DFT results

Calculations on FeAlF5 [#12] with r²SCAN+U yield a cell volume per atom of 11.8 Å³ per atom. As measured, FeAlF5 (Immm) has a volume of 11.71 Å³/atom (diffraction).
With HSE06, we obtain for VP2O7 [#14] a calculated lowest direct bandgap of 2.80 eV.
Calculations on Ba2CaZn2As2F4 [#139] (gap: G0W0, wavelength: 193, thickness: 500) with r²SCAN with independent particles and G0W0's gap, where absorption reaches 1 per μm (remark: 1.38 eV above the gap) yield an absorption onset (α = 1 μm⁻¹) of 3.00 eV.
With r²SCAN+rVV10, we obtain for Ga2O2NCl5(110) surface [#2] a surface energy σ of 0.14 J/m².
With r²SCAN, we obtain for TiNb2MoC4 [#166] a K_0 of 307 GPa.
With Boltzmann equation in r²SCAN+U, we obtain for alpha-NaVO2 (temperature: 300) (remark: without scattering by spins) an average lattice thermal conductivity at 300 K from the Boltzmann transport equation with r2SCAN+U of 11.94 W/m·K, a lattice thermal conductivity along the least conductive direction at 300 K (r2SCAN+U) of 7.63 W/m·K and a r2SCAN+U anisotropy ratio (max/min) of the lattice thermal conductivity at 300 K of 1.9.
With r²SCAN, from the optical spectrum, we obtain for TaNbS4 [#160] a free-carrier plasma frequency ω_p of 2.90 eV.
With r²SCAN, we obtain for PdPtF6 [#148] a net magnetization of 0.25 μ_B/atom. Experimentally, it has a saturation moment per atom of 0.212 μB (LiSbF6 type, 4.2 K, magnetization vs 1/H).
With r²SCAN, we obtain for PtRh3O7 [#2] a ΔH_f of -0.80 eV atom⁻¹.
Calculations on GaP (gallium(III) phosphide) with HSE06 yield a ΔH_f of -0.52 eV atom⁻¹. As measured, it has a formation enthalpy of -24.8 kcal/mol, or -0.538 eV/atom (sphalerite, 298 K, from cell with red phosphorus, emf).
Calculations on Ti3Ta2V4WO20 [Cmm2] with Meep, on r²SCAN+U with the gap of HSE06 yield a wire grid polarizer contrast ratio at 193 nm of 43.6 dB and a transmission of the wire grid at 193 nm of 27 %.
With r²SCAN, we obtain for B1 rubidium fluoride a ΔH_f of -2.87 eV atom⁻¹. In experiments on it, the formation enthalpy is -549.3 kJ/mol, or -2.847 eV/atom (298 K).
Calculations on a (010)-oriented surface of NOF3 (nitrogen oxide trifluoride) [#62] with r²SCAN+rVV10 yield a VBM depth below vacuum of 9.99 eV.
With HSE06+D3, we obtain for V2O5 (vanadia) [#62] (temperature: 300) a κ_L,c (300 K, BTE, HSE06) of 1.45 W/m·K. When V2O5 (Pmmn) is measured, the thermal conductivity is 4.4 W/(m K) (298 K).
Calculations on Si4B3O11N [#174] with r²SCAN, static, by perturbation theory yield a maximum static SHG coefficient for parallel polarizations of 1.52 pm/V and a static powder d_eff of 1.05 pm/V.
Calculations on NbMo6N4(20-3) surface [#12] with r²SCAN yield a surface energy σ of 1.99 J/m².
With r²SCAN, we obtain for WMoSi4 [#123] a G of 202 GPa and an E of 468 GPa.
Calculations on Lu3BS6 [#36] with r²SCAN+D3 yield a ΔH_f of -1.83 eV atom⁻¹.
Calculations on V2MoH [I-4m2] with r²SCAN yield a ΔH_f of -0.16 eV atom⁻¹.
With r²SCAN, we obtain for NaCaI3 [#70] a max. principal κ_L (300 K, BTE, r2SCAN) of 0.65 W/m·K.
Calculations on CrMnSi4 [Cmmm] (double counting: fixed, bands: r2scan, kelvin: 600) with r²SCAN+DMFT at 600 K with a fixed double counting yield a relative change in ρ at one-tenth of the assumed scattering rate of 73 %.
With r²SCAN+U, we obtain for Mo2O4(P2O7) [#9] a cell volume per atom of 13.6 Å³ per atom. In the lab, Mo2O4(P2O7) (Pnma) shows a volume of 13.79 Å³/atom (diffraction).
With r²SCAN, we obtain for Sc2ZnB6 [#65] a r2SCAN square-wire resistivity ρ (w = 8 nm, T = 300 K, any SOC correction included) of 16.6 μΩ·cm, a τ_Drude (300 K, r2SCAN, SOC-corrected where applicable) of 19.7 fs, a phonon contribution to the resistivity at 77 K from Ziman's formula with the r2SCAN functional and any spin-orbit coupling (SOC) correction of 0.68 μΩ·cm, a r2SCAN plasma energy including any spin-orbit correction of 4.09 eV, a relative temperature coefficient of the electron-phonon resistivity, d(ln ρ)/dT, at 300 K of 0.529 % per K and a resistivity anisotropy ρ_max/ρ_min (r2SCAN, with any spin-orbit correction) of 4.00.
With r²SCAN, we obtain for Ag2ZnGeS4 [#111] a calculated band gap of 0.85 eV. Experimentally, Ag2ZnGeS4 (phase not stated) has a band gap of 2.5 eV (powder).
Calculations on Sc2InGe2 [P4/mbm] with r²SCAN yield a crystal density of 5.88 g cm⁻³, an E_compound − E_competing phases of 70 meV/atom, an atomization energy per atom of 4.29 eV atom⁻¹ and a DOS at E_F of 0.53 per eV per atom.
With r²SCAN, we obtain for SnN2 [#187] a crystal density of 6.84 g cm⁻³, an atomization energy per atom of 3.53 eV atom⁻¹ and a DOS at E_F of 0.323 per eV per atom.
Calculations on AgPb2Zn2GaW2O12 [#73] with r²SCAN+U yield a net magnetization of 0.00 μ_B/atom.
Calculations on Ta3As2Se [P-62m] (spin-orbit: if heavy) with the bands' velocities (r²SCAN, with PBEsol's spin-orbit correction) yield a r2SCAN plasma energy including any spin-orbit correction of 4.03 eV.
Calculations on MgZn4O5 [#36] with r²SCAN yield a K_0 of 144 GPa.
With r²SCAN, we obtain for Lu5Zr3Co16 [#156] a largest local moment of 1.69 μ_B, a magnetisation μ_0M of 0.63 T, a magnitude of the spin polarisation P at the Fermi energy of 33 % and an energy by which FM order is favored over the best competing order of 10 meV per magnetic atom.
Calculations on CuBe4O5 [P-4m2] with r²SCAN+U, with HSE06's ε∞ yield a max. Gamma-point phonon frequency (incl. LO/TO splitting) of 1093 cm^-1 and a negative-permittivity bandwidth in the 770–1250 cm⁻¹ range of 198 cm^-1.
Calculations on Ba4SrO4(116) surface [#107] with r²SCAN yield a surface energy σ of 0.36 J/m².